{"formula": "Sr4Zr3O10", "sg": "I4/mmm", "xc": "HSE", "theoretical minimum vertical band gap [eV]": 5.126}
{"formula": "B5N3PAs", "sg": "Imm2", "xc": "r²SCAN", "theoretical minimum vertical band gap [eV]": 0.705}
{"formula": "MgAgAlSe3", "sg": "Cm", "case": "[010] axis strained uniaxially by -1%", "xc": "PBEsol+D3", "theoretical minimum vertical band gap [eV]": 0.951}
{"formula": "Na4HgP2", "sg": "R-3m", "xc": "DFT-LDA", "theoretical minimum vertical band gap [eV]": 0.972}
{"formula": "InSbSeTe2", "sg": "R3m", "xc": "r2SCAN+D3(BJ)", "theoretical minimum vertical band gap [eV]": 0.438}
{"formula": "C10H24P2O4", "sg": "C2/m", "xc": "HSE06+D3(BJ)", "theoretical minimum vertical band gap [eV]": 5.067}
{"formula": "C16H24Cl2N2O4", "sg": "P-1", "case": "+1% equibiaxial strain in (001)", "xc": "HSE06+D3", "theoretical minimum vertical band gap [eV]": 2.599, "E(ε) − E(0) [meV atom⁻¹]": -0.073, "mean in-plane stress σ∥ (positive = tensile) [GPa]": 0.178}
{"formula": "C2N2O3", "sg": "Pnma", "xc": "DD-RSH-CAM", "theoretical minimum vertical band gap [eV]": 7.256}
{"formula": "SrNb2O6", "sg": "P-31m", "experiment": "SrNb2O6 (P21/c): band gap = 4.18 eV (powder, UV-vis diffuse reflectance absorption edge)", "xc": "r²SCAN", "theoretical minimum vertical band gap [eV]": 4.208}
{"formula": "tetragonal CHN", "sg": "I4mm", "case": "at 0.5 GPa", "xc": "HISS", "theoretical minimum vertical band gap [eV]": 9.479}
{"formula": "Mg3MoN4", "sg": "Pmn2_1", "case": "+0.75% equibiaxial strain in (010)", "xc": "DSH", "theoretical minimum vertical band gap [eV]": 5.163}
{"formula": "NaZn4As3", "sg": "R-3m", "case": "+1.6% uniaxial strain along [11-20], other dimensions held", "xc": "HSE", "theoretical minimum vertical band gap [eV]": 0.696, "E(ε) − E(0) [meV atom⁻¹]": 1.691, "σ_uniaxial (tensile > 0) [GPa]": 1.858}
{"formula": "Rb2TiClBr5", "sg": "I4mm", "xc": "GGA-PBEsol", "theoretical minimum vertical band gap [eV]": 1.413}
{"formula": "Cu2ZnGeTe4", "sg": "I-42m", "case": "+2.25% shear strain between [001] and [100]", "xc": "HSE", "theoretical minimum vertical band gap [eV]": 0.451}
{"formula": "C2H6Hg2O6S2", "sg": "C2/c", "xc": "HSEsol+SOC", "theoretical minimum vertical band gap [eV]": 4.292, "harmonic average of the effective mass of holes over crystal directions [mₑ]": 1.093}
{"formula": "KBi2NbSe6", "sg": "C2/m", "xc": "r²SCAN", "theoretical minimum vertical band gap [eV]": 0.313}
{"formula": "MgCdZn4O6", "sg": "P3", "xc": "evGW@r2SCAN", "theoretical minimum vertical band gap [eV]": 3.293}
{"formula": "ordered Sr0.5Ca0.5LaAgSe3", "sg": "Pm", "case": "cell parameters taken from SrCaLa2Ag2Te6", "xc": "HSE", "theoretical minimum vertical band gap [eV]": 2.222}
{"formula": "C10H10Cl4N2Pt", "sg": "C2/m", "case": "6 GPa", "xc": "HSE06+D3(BJ)", "theoretical minimum vertical band gap [eV]": 2.219}
{"formula": "ordered Pb2CdTe0.5S0.5Se2", "sg": "C2", "case": "+0.8% equibiaxial strain in (100)", "xc": "r²SCAN", "theoretical minimum vertical band gap [eV]": 0.903}
{"formula": "C4H6N4O3Se2", "sg": "P-1", "xc": "DFT-LDA", "theoretical minimum vertical band gap [eV]": 3.063}
{"formula": "33R-SiC", "sg": "R3m", "case": "at 8 GPa", "experiment": "SiC (3C, F-43m) at ambient pressure: smallest direct gap = 6.0 eV (298 K)", "xc": "HSE", "theoretical minimum vertical band gap [eV]": 4.178}
{"formula": "HfZr3O8", "sg": "I-42m", "case": "+0.75% biaxial strain in the (100) plane", "xc": "DD-RSH-CAM", "theoretical minimum vertical band gap [eV]": 6.805, "median optical excitation energy [eV]": 11.00}
{"formula": "tetragonal LaVO4", "xc": "HSE", "theoretical minimum vertical band gap [eV]": 4.684, "modulus of rigidity (Hill average) [GPa]": 37.06, "VRH-averaged elastic modulus E [GPa]": 100.3, "elastic constant C11 [GPa]": 193.6, "elastic constant C12 [GPa]": 34.51, "elastic constant C13 [GPa]": 77.00}